DFT results

DFT (PBE) gives orthorhombic Cl1 H1 O1 Ti1 [Pmm2] a magnetization M of 0.36 μB/atom.
rev-vdW-DF2 predicts that rhombohedral Hf3 Te4 [R-3m] (ε_biax = -1.5% in the (0001) plane) has an electronic DOS in a window of about ±0.2 eV centered on the Fermi energy of 0.830 states/eV per atom.
DFT (PBEsol) gives SD-Li₂PNO₂ (ε_biax = +2% in the (010) plane) a maximum first-shell bond length around phosphorus of 1.646 angstrom and a (010) out-of-plane strain of -1.047 %.
MACE-MPA-0 (machine-learned potential) gives monoclinic N4 Nb1 Ta2 Ti1 [P2/m] a volume per atom of 10.6 Å³/atom.
MACE-MPA-0 (machine-learned potential) gives BaSrTi2O6 [R3m] (-1.6% biaxial strain in the (0001) plane) a volume per atom of 12.6 Å³/atom.
DFT (r2SCAN) gives tetragonal I3 K1 Sr1 [P4/mbm] a volume per atom of 48.9 Å³/atom.
DFT (LDA) gives trigonal C5 Si4 Ta1 [P3m1] an electronic DOS in a window of about ±0.2 eV centered on the Fermi energy of 0.232 states/eV per atom.
SCAN predicts that cubic Hg1 Sb3 [Pm-3m] (in the HgBi₃ lattice) (remark: doubtful) has an average Fermi velocity of 5.111 10⁵ m/s.
DFT (LDA) gives tetragonal Ca1 O2 Te1 Ti1 [P4/mmm] a calculated Eg^dir of 0.689 eV.
DFT (PBEsol) gives MnP-type NiGe a unit-cell parameter a of 5.321 angstrom, a lattice parameter b of 3.439 angstrom, a lattice parameter c of 5.736 angstrom, a crystal density of 8.311 g cm⁻³, a mean distance to the closest neighbouring atom of 2.324 angstrom and a shortest Ge–X distance (X in the first shell) of 2.324 angstrom. As measured, it has a = 5.381, b = 3.428, c = 5.811 Å (on the paper's own axes).
DFT (PBE) predicts that CoNiSi4 [I41/amd] (-0.8% uniaxial strain along [110]) has a volume per atom of 12.9 Å³/atom.
DFT (PBEsol) gives InGa3O6 [Cm] (+1% biaxial strain in the (010) plane, other dimensions held) an E_strain of 1.320 meV/atom and a half-trace of the in-plane stress tensor (compression negative) of 2.288 GPa.
SevenNet-l3i5 (machine-learned potential) gives Mg2SnPF3 [P4/mmm] a ΔEf of -1.88 eV atom⁻¹.
MACE-MPA-0 (machine-learned potential) predicts that monoclinic Fe1 Ni1 Ru2 [C2/m] has a ΔEf of 0.14 eV atom⁻¹.
DFT (PBE) gives Ti3Cr2Al2C3 [R-3m] a volume per atom of 12.1 Å³/atom.
DFT (r2SCAN) predicts that trigonal Hf6 O1 [P-31c] (ε_biax = +2% in the (0001) plane) has an electronic DOS in a window of about ±0.4 eV centered on the Fermi energy of 0.524 states/eV per atom and a half-trace of the in-plane stress tensor (compression negative) of 5.244 GPa.
PET-OMAD-S (machine-learned potential) predicts that BaCaW2O8 [I-4] (-1.5% biaxial strain in the (001) plane) has a volume per atom of 14.5 Å³/atom.
DFT (PBEsol) gives rock-salt InN (remark: doubtful) a volume per atom of 12.6 Å³/atom. Experiment gives InN (P63mc) a volume of 15.39 Å³/atom (diffraction).
MACE-MPA-0 (machine-learned potential) predicts that tetragonal Ca1 Mn1 Si1 [P4/nmm] (under uniaxial strain of +1.5% in the [001] direction) (remark: doubtful: it relaxed to a cell whose proportions differ from the given one's by over 8%) has an E_strain of 0.254 meV/atom and an applied uniaxial stress (σ > 0 for tension) of 0.287 GPa.
DFT (PBEsol) gives defect chalcopyrite ZnIn₂Se₄ (remark: without LO-TO splitting) a top zone-centre optical mode of 216 cm-1.
DFT (PBEsol) predicts that rhombohedral Mg1 O3 Sn1 [R32] (in the CdSnO₃ lattice) has a bulk modulus B0 of 81 GPa.
DFT (PBE) gives zinc-blende GaSb [F-43m] a volume per atom of 30.0 Å³/atom.
DFT (PBEsol) predicts that rhombohedral Mg1 S1 Se1 Sn1 [R3m] has a crystal density of 4.755 g cm⁻³, a mean distance to the closest neighbouring atom of 2.741 angstrom, a unit-cell parameter a of 3.955 angstrom, a lattice parameter c of 19.65 angstrom and a mean Sn-site bond distance (CN = 6) of 2.924 angstrom.
r2SCAN+rVV10 predicts that hexagonal Cl1 Cr1 P1 [P-6m2] (at 6 gigapascals) has an electronic DOS in a window of about ±0.2 eV centered on the Fermi energy of 0.842 states/eV per atom, a spin polarization near the Fermi level of 50.51 % and a largest atomic spin magnetic moment of 3.822 μB.
SCAN gives Sn2Pb4C3Ge3 [P3m1] (remark: doubtful: it includes the strain energy of another functional's geometry) a ΔEf of 0.84 eV atom⁻¹.
DFT (PBE) predicts that orthorhombic Nb1 O8 Ta1 Y2 [C222] (remark: doubtful) has an electron effective mass of 0.50 m_0.
DFT (PBEsol) predicts that HfTiV2O8 [Pm] (-2% biaxial strain in the (001) plane) has a maximum first-shell bond length around hafnium of 2.105 angstrom.
DFT (LDA) gives orthorhombic Cu1 Ga1 Se2 [Pmn2₁] (ε_biax = +1% in the (100) plane) a volume per atom of 21.4 Å³/atom. As measured, unstrained Cu1 Ga1 Se2 (I-42d) has a volume of 21.76 Å³/atom (293 K, diffraction).
DFT (r2SCAN) gives rhombohedral Ge1 O3 Pb1 [R32] a calculated E_gap of 1.35 eV. As measured, Ge1 O3 Pb1 (phase not stated) has an optical gap of 3.94 eV (powder, nanostructure, flower-like microstructures of nanorods 100-300 nm wide, optical absorption edge).
DFT (PBE) predicts that a 2D sheet of Mo2 S1 Se3 has a calculated Eg^dir of 1.461 eV.
DFT (PBEsol) predicts that orthorhombic O1 Ta1 Te1 [Pmn2₁] has an electronic DOS in a window of about ±0.2 eV centered on the Fermi energy of 0.605 states/eV per atom.
DFT (PBE) predicts that rhombohedral O6 Pb2 Sn1 Ti1 [R3m] (in the Pb₂ZrSnO₆ lattice) has a mean distance to the closest neighbouring atom of 2.079 angstrom and a mean Ti-site bond distance (CN = 6) of 2.059 angstrom.